First-principles data

According to hybrid DFT (HSE06), PtSn4 in Ccce (+1% uniaxial strain along [100], other dimensions held) has a calculated band gap of 0.0 eV. Measurements on unstrained PtSn4 (orthorhombic PtSn4 type, Ccce) find a band gap of 0 eV (metallic, no gap).
At the rVV10 level, orthorhombic CH3Cl3Sn in Pnma shows a calculated band gap of 3.3 eV.
According to GW (G0W0 from r2SCAN), orthorhombic SrSn3Ti4O12 in Amm2 (under 16 GPa pressure) has a calculated band gap of 2.3 eV.
At the HSEsol level, trigonal PbSn2S3 in P-3m1 ([1-100] axis strained uniaxially by -0.75%) shows a calculated band gap of 0.0 eV.